Computed values

1. B19 TiPt: DFT-r2SCAN local spin moment on Ti 0.35 Bohr magnetons
2. sulvanite Cu3NbS4 (space group P-43m, No. 215): r2SCAN+D4 lattice parameter along the a axis 5.450 angstrom [expt.: a = 5.501 Å (powder XRD)]